{"compound": "TlAgCd2F4Cl2", "space_group": "I4mm", "system": "at 1 GPa", "method": "r2SCAN", "V/N [Å^3/atom]": 20}
{"compound": "rhombohedral CdAlAsSe", "space_group": "R3m, rhombohedral", "method": "LDA", "V/N [Å^3/atom]": 24}
{"compound": "orthorhombic Ba4P2O", "space_group": "Cmce, orthorhombic", "system": "+0.5% equibiaxial strain in (001)", "method": "PET-MAD-S 1.6 (machine-learned potential)", "V/N [Å^3/atom]": 32}
{"compound": "Hf3VO8", "space_group": "Immm", "method": "SevenNet-0 (machine-learned potential)", "V/N [Å^3/atom]": 12}
{"compound": "monoclinic BaAg2SiTe3Se", "space_group": "Cm, monoclinic", "method": "BLYP", "remark": "doubtful: it relaxed to a cell whose proportions differ from the given one's by over 8%", "V/N [Å^3/atom]": 35}
{"compound": "1T-PdSe2", "space_group": "P-3m1", "system": "at 2 GPa", "method": "optPBE-vdW", "V/N [Å^3/atom]": 20, "experimental value": "PdSe2 (Pbca) at ambient pressure: volume 21.20 Å³/atom (diffraction)"}
{"compound": "triclinic SnC2N2Se2", "space_group": "P-1, triclinic", "method": "r2SCAN+rVV10", "V/N [Å^3/atom]": 21}
{"compound": "tetragonal Ba2ZnAgN", "space_group": "P4/mmm, tetragonal", "method": "WC", "V/N [Å^3/atom]": 25}
{"compound": "CsKAl2Pb2", "space_group": "P4mm", "method": "SevenNet-0 (machine-learned potential)", "V/N [Å^3/atom]": 38}
{"compound": "hexagonal Mg2HfZn6", "space_group": "P6/mmm, hexagonal", "method": "vdW-DF", "V/N [Å^3/atom]": 17}
{"compound": "monoclinic MgPd2Ag", "space_group": "C2/m, monoclinic", "method": "PBEsol", "V/N [Å^3/atom]": 15}
{"compound": "NbCo4Al", "space_group": "F-43m", "method": "HSE06", "V/N [Å^3/atom]": 12}
{"compound": "orthorhombic AgInSe", "space_group": "Cmcm, orthorhombic", "method": "PET-MAD-S 1.6 (machine-learned potential)", "remark": "doubtful: it relaxed to a cell whose proportions differ from the given one's by over 8%", "V/N [Å^3/atom]": 25}
{"compound": "triclinic Cr4In", "space_group": "P-1, triclinic", "method": "PBEsol", "remark": "doubtful: it relaxed to a cell whose proportions differ from the given one's by over 8%", "V/N [Å^3/atom]": 13}
{"compound": "monoclinic In2AlGaTe4", "space_group": "Cm, monoclinic", "method": "r2SCAN", "V/N [Å^3/atom]": 33}
{"compound": "rhombohedral hafnium disulphide", "space_group": "R-3m, rhombohedral", "system": "uniaxially strained by +0.5% along [0001]", "method": "r2SCAN+D3(BJ)", "V/N [Å^3/atom]": 23}
{"compound": "rhombohedral Pb4CdTe5", "space_group": "R-3m, rhombohedral", "method": "LDA", "V/N [Å^3/atom]": 31}
{"compound": "tetragonal Al2SnS", "space_group": "I-42d, tetragonal", "method": "LDA", "V/N [Å^3/atom]": 24}
{"compound": "K2CaMg2Te4", "space_group": "C2/m", "method": "r2SCAN", "V/N [Å^3/atom]": 35}
{"compound": "orthorhombic ZrIn2", "space_group": "Fddd, orthorhombic", "method": "r2SCAN", "V/N [Å^3/atom]": 23}
{"compound": "rhombohedral SnCd4SeTe4", "space_group": "R3m, rhombohedral", "method": "PET-OMAD-S+D3(BJ) (machine-learned potential)", "V/N [Å^3/atom]": 33}
{"compound": "tetragonal K2MgSiS4", "space_group": "I-42m, tetragonal", "method": "AM05", "V/N [Å^3/atom]": 24}
{"compound": "monoclinic MnCoNi10", "space_group": "C2/m, monoclinic", "method": "r2SCAN", "V/N [Å^3/atom]": 11}
{"compound": "cubic AuCu4In", "space_group": "F-43m, cubic", "method": "SevenNet-0 (machine-learned potential)", "V/N [Å^3/atom]": 14}